First-principles data

Within WC, ReSnS2Se2 in P3m1 (at 1.5 GPa) is found to have a density of states N(E) averaged over approximately EF ± 0.2 eV of 0.482 states/eV per atom.
MgGa2GeN4 in Pmm2 was studied in PBEsol+D3, where its formation energy equals -0.77 eV atom⁻¹.
Within GW (G0W0@PBE), ordered Mg₀.₅Zn₀.₅O in #156 is found to have a computed smallest valence-to-conduction band gap at the same k-point of 3.585 eV. Experimentally, Mg0.5Zn0.5O (alloy, P63mc) has a band gap of 4.5 eV (film).
Co₆Cu in #166 ((0001) biaxial strain, ε = +2%) was studied in PBEsol, where its computed E_gap equals 0.00 eV.
ordered Ti₁.₅Hf₁.₅AlC₂ in #164 was studied in PBEsol, where its formation energy equals -0.80 eV atom⁻¹.
Within PBEsol, LiCuSi in P-62m is found to have an elastic stiffness coefficient c33 of 127.9 GPa, an elastic stiffness coefficient c44 of 37.00 GPa, an isotropic Poisson ratio (VRH) of 0.315, a longitudinal sound velocity vl (polycrystalline) of 5.817 km/s, a transverse sound velocity vt of the polycrystalline aggregate of 3.021 km/s and a Debye temperature from elastic constants of 420.7 K.
ordered Sn₀.₂₅Si₀.₂₅Ge₀.₅ in #186 ((0001) biaxial strain, ε = +1.6%) was studied in MACE-MPA-0 (machine-learned potential), where its strain-induced change in total energy equals 4.829 meV/atom and its ⟨σ∥⟩ (tension positive) equals 1.837 GPa.
Within PBEsol, CaMg9Co2 in P6/mmm is found to have a density of states N(E) averaged over approximately EF ± 0.4 eV of 0.712 states/eV per atom.
Within PBE, a nanosheet of HfSe₄V (+1% uniaxial strain along the shortest lattice vector) is found to have a density of states N(E) averaged over approximately EF ± 0.2 eV of 0.442 states/eV per atom, a spin polarisation of the electronic states near the Fermi level of 77.04 % and a maximum local spin moment of 1.208 μB.
LaZn2InAs in P4/nmm was studied in PBE, where its atomic volume equals 22.3 Å³/atom.
BaBiMnP in #139 was studied in SevenNet-0 (machine-learned potential), where its atomic volume equals 27.8 Å³/atom.
Within SevenNet-0 (machine-learned potential), Br₂Ca₂O in #65 (remark: without LO-TO splitting) is found to have a highest Γ-point phonon frequency of 399 cm-1.
rhombohedral GeSe was studied in PBEsol (remark: without LO-TO splitting), where its highest Γ-point phonon frequency equals 126 cm-1. Experiment gives GeSe (gamma, hexagonal layered, P63mc) a highest zone-centre phonon of 269 cm⁻¹ (Raman spectroscopy).
Within r2SCAN, C₂SiTi in #160 ((0001) biaxial strain, ε = -2%) is found to have a strain-induced change in total energy of 12.78 meV/atom and a ⟨σ∥⟩ (tension positive) of -9.063 GPa.
Nb₃O₈Zr in #25 was studied in PBEsol, where its mass density equals 3.699 g/cc, its avg. NN distance rNN equals 1.934 Å, its lattice parameter a equals 4.086 Å, its b equals 6.583 Å, its lattice parameter c equals 8.311 Å and its average distance from the Nb site to its 5 nearest neighbors equals 1.982 Å.
A nanosheet of F₈SnTi (-1% in-plane biaxial strain) was studied in LAK, where its electron affinity equals 6.80 eV.
Within PBE, B₂CoPd in #119 is found to have a density of states N(E) averaged over approximately EF ± 0.2 eV of 0.300 states/eV per atom.
Ga₄LaPt₄Y in #99 (under 8 GPa) was studied in PBEsol, where its atomic volume equals 17.5 Å³/atom.
Al₂AsGaN₂ in #4 was studied in LAK, where its conduction-band effective mass equals 0.23 m₀.
Within PBEsol, CaGa₂ in #191 is found to have a mass density of 4.633 g/cc, an avg. NN distance rNN of 2.726 Å, a lattice parameter a of 4.318 Å, a lattice parameter c of 3.985 Å and an average distance from the Ca site to its 12 nearest neighbors of 3.191 Å. In the lab, CaGa2 (P6/mmm) shows a = 4.314, c = 4.314 Å (AlB2 type).
CSiTiV in #160 was studied in AM05 (remark: doubtful: it includes the strain energy of another functional's geometry), where its formation energy equals -0.63 eV atom⁻¹.
Within HSE06@PBE, NaCl-type SSr is found to have a computed E_gap of 3.55 eV. When it is measured, the band gap is 4.1 eV.
Within HSE06@PBE, zinc-blende GaP in F-43m (+2.4% biaxial strain in the (001) plane) is found to have a computed E_gap of 1.91 eV. In experiments on unstrained GaP (zinc-blende, F-43m), the band gap is 2.3 eV (indirect).
Cs2TiCl6 in Fm-3m was studied in GW (G0W0@PBE), where its computed E_gap equals 4.97 eV. Measurements on Cs2TiCl6 (Fm-3m) find an optical gap of 2.54 eV (film, optical absorption onset).
Mg3N2O8 in P21/c (-2% uniaxial strain along [001]) was studied in PBE, where its first-shell Mg bond distance (max.) equals 2.166 Å and its avg. transverse strain εT equals 0.361 %.
LaYTa2O8 in P2 was studied in PBEsol, where its computed smallest valence-to-conduction band gap at the same k-point equals 4.123 eV.
ReGa3 in P42/mnm was studied in PBE, where its density of states N(E) averaged over approximately EF ± 0.4 eV equals 0.497 states/eV per atom.
A nanosheet of NiSe (+4% in-plane biaxial strain) was studied in PBE, where its E_vac − EF equals 4.72 eV.
HfPtSe₄ in #10 was studied in r²SCAN+rVV10 (remark: doubtful: the gap is so narrow that the bands may be inverted), where its conduction-band effective mass equals 0.45 m₀.
Ag3BrI2 in P-3m1 was studied in PBE, where its mass density equals 6.530 g/cc, its avg. NN distance rNN equals 3.016 Å, its lattice parameter a equals 4.302 Å, its lattice parameter c equals 10.43 Å and its average distance from the Ag site to its 6 nearest neighbors equals 3.032 Å.
Within PET-OMat-S (machine-learned potential), antifluorite Na₂Se ((110) biaxial strain, ε = -1%) is found to have an atomic volume of 26.5 Å³/atom. Measurements on unstrained Na2Se (Fm-3m) find a volume of 26.31 Å³/atom (diffraction).
Within PBE, ordered InP₀.₅As₀.₅ in #115 (ε_[100] = +1%, uniaxial) is found to have a strain-induced change in total energy of 0.495 meV/atom and a σ (uniaxial, tension positive) of 0.705 GPa.